Calculated properties

Ba4HfIr2O12 (R-3m, #166); r²SCAN; E(lowest collinear) − E(spin spiral) 1.7 meV per magnetic atom; spin-spiral rotation angle per unit length 230 ° per nm; real-space periodicity of the spiral magnetic order 16 Å; angular deviation δθ from collinearity for the nearest twisted spin pair in the magnetic spiral 66 degrees
Sn2Sb2Te5 (P-3m1, #164); r2SCAN+rVV10; formation energy -0.20 eV per atom
W2O5 (Cmcm, #63), transition: Néel; HSE06 fit to orders, Monte Carlo; T_N (HSE06, fit to magnetic configurations) 65 K
Sn8W8Se41 (P1, #1), non-spin-polarized; r2SCAN+rVV10; ρ 6.69 g/cc; cohesive energy 4.03 eV per atom; DOS(EF) 0.024 per eV per atom
Ga3AlO3 (C2/m, #12); r²SCAN; volume per atom 12.6 Å3/atom
S (Pnnm); HSE06+D3; volume per atom 24.9 Å3/atom; vs expt.: volume 26.05 Å³/atom (diffraction)
PdAl2O4 (P21/c); r2SCAN+rVV10; net magnetic moment μ 0.00 μB per atom
Ta2Mn3Fe (P63/mmc, #194); r²SCAN; net magnetic moment μ 0.00 μB per atom
ScAu2In (Fm-3m); r²SCAN; volume per atom 19.1 Å3/atom; vs expt.: volume 18.73 Å³/atom (diffraction)
FeScGaIrO6 (P3m1); r²SCAN; ρ 6.96 g/cc; cohesive energy 5.59 eV per atom
ZrOSe (Pnma, #62); r2SCAN+rVV10; formation energy -2.58 eV per atom
YNiTiS5 (P3, #143); r2SCAN+rVV10; energy relative to the most stable decomposition products 72 meV atom⁻¹; DOS(EF) 0.13 per eV per atom
B2O3 (Cmc21, #36); AFQMC on cohesion (against r2SCAN); ΔE_coh (AFQMC − DFT) -0.07 eV per atom
Cu2Ga2O5 (P-1, #2); r²SCAN; formation energy -1.48 eV per atom
ScIn3S6 (I41/amd); r2SCAN+rVV10; formation energy -1.11 eV per atom
LiMn2Si (Fm-3m, #225); r²SCAN; volume per atom 12.7 Å3/atom
TiTa2Mn (F-43m), double counting: fixed, bands: r2scan, kelvin: 600; r2SCAN+DMFT at 600 K with a fixed double counting; spectral weight on magnetic ions normalised to the total at the poorer edge of the DMFT energy gap, assigned 0 if there is no gap or a broad band sets it 0.00 %
AgFe4F14 (P-1, #2); r2SCAN+U; ρ 3.88 g/cc; energy relative to the most stable decomposition products 23 meV atom⁻¹
TeSe2 (Ama2, #40), light: 520, lifetime: 1, gap: HSE06, bands: semilocal; a photovoltaic cell's simulation (drift-diffusion, with HSE06's gap and AMSET on r2SCAN's bands); PCE under a 520 nm laser 46.3 %; open-circuit voltage (VOC) at a laser wavelength of 520 nm 1.29 V; short-circuit current density Jsc normalized to laser irradiance at 520 nm 418 mA/W; FF under 520 nm laser irradiation 86 %
Mg2VO3 (C2/m); r2SCAN+U; maximum magnetic moment on an individual atom 2.19 Bohr magnetons; μ_0M_s 0.00 T; energy by which FM order is favored over the best competing order -197 meV per magnetic atom
SbO2F (P21/c, #14); r²SCAN; compression modulus 49 GPa
Ba3Fe6O6(AsO3)2(AsO4)2 (P-1, #2); r2SCAN+U; compression modulus 33 GPa
Sc2TiAl (Pbcm); r²SCAN; formation energy -0.27 eV per atom
CaPt3P2F2 (C2/m, #12); r²SCAN; volume per atom 16.0 Å3/atom